Simulation summary

| Crystal | Space group | Case | Theory | ΔE_f [eV/atom] | experiment |
|---|---|---|---|---|---|
| La8P4S3 | C2/m, No. 12 | - | r2SCAN+rVV10 | -1.98 | - |
| AgNiPd2O6 | C2/m | - | r2SCAN | -0.57 | - |
| Li2Rh2C (lithium rhodium carbide) | P4/mmm, No. 123 | - | r2SCAN | -0.18 | - |
| InF3 | R-3c | no spin | r2SCAN | -2.81 | InF3 (R-3c): formation enthalpy -3.0831 eV/atom (298 K) |
| Zr2Te3 (zirconium telluride) | R-3, No. 148 | - | r2SCAN | -1.07 | - |
| Ga10Si2O19 | Pm, No. 6 | - | r2SCAN | -2.19 | - |
| Mg-Pt-Sn compound Mg2PtSn | P63/mmc, No. 194 | - | r2SCAN | -0.60 | - |
| ZrNb2C2 (zirconium niobium carbide) | P-3m1, No. 164 | - | r2SCAN | -0.68 | - |
| HfFeP (hafnium iron phosphide) | Pnma, No. 62 | no spin | r2SCAN+rVV10 | -0.96 | - |
| Y4CuTe (yttrium copper telluride) | Pnma, No. 62 | - | r2SCAN+rVV10 | -0.59 | - |
| Li2ZnSiTe4 | I-42m | - | r2SCAN+rVV10 | -0.59 | - |
| Nb2GaC MAX phase | P63/mmc | - | r2SCAN | -0.60 | - |
| TaOsB | Pmma | - | r2SCAN+rVV10 | -0.61 | - |
| Ac5Tc2O12 (actinium technetium oxide) | C2/m, No. 12 | - | r2SCAN | -3.04 | - |
| RuSi26C27 | F-43m, No. 216 | - | r2SCAN | -0.23 | - |
| Ho5Os2Te2 (holmium osmium telluride) | Cmce, No. 64 | - | r2SCAN | -0.90 | - |
| Mg-Zr compound Mg2Zr | C2/m, No. 12 | - | r2SCAN | 0.01 | - |
| Zr2Mo2C3 (zirconium molybdenum carbide) | C2/m, No. 12 | - | PBEsol | -0.62 | - |
| BeSO4 | I-4, No. 82 | - | r2SCAN+rVV10 | -2.02 | formation enthalpy -286 kcal/mol (298 K) |
| Sc4TeS2 | Cmcm, No. 63 | - | PBEsol | -1.53 | - |
| EuMoO4 | I41/a | - | r2SCAN+U+rVV10 | -2.68 | - |
| Y2Zn2Te (yttrium zinc telluride) | R-3m, No. 166 | - | r2SCAN | -0.90 | - |
| Ca-Nb-Pd compound CaNbPd6 | P4/mmm, No. 123 | - | r2SCAN | -0.53 | - |
| Gd2HfN3 (gadolinium hafnium nitride) | C2/m, No. 12 | - | r2SCAN | -1.86 | - |
| Ba4Hf3S10 | I4/mmm | - | r2SCAN+rVV10 | -2.19 | - |
| Be2SnSiP4 | I-4, No. 82 | - | r2SCAN+rVV10 | -0.36 | - |
| B2 ScRh | Pm-3m | - | r2SCAN | -1.08 | formation enthalpy -189 kJ/mol |
| TiMo5 | C2/m | - | r2SCAN | -0.12 | - |
| Zn2GeS4 | I-42m | - | HSE06+D3 | -0.72 | - |
| Ba-Pd-Al compound Ba2PdAl | R3m, No. 160 | - | optB86b-vdW | -0.45 | - |
| Tb-Pd-In compound TbPd5In2 | I4/mmm, No. 139 | - | r2SCAN | -0.73 | - |
| BaMn2O3 | Immm | - | PBEsol | -1.78 | - |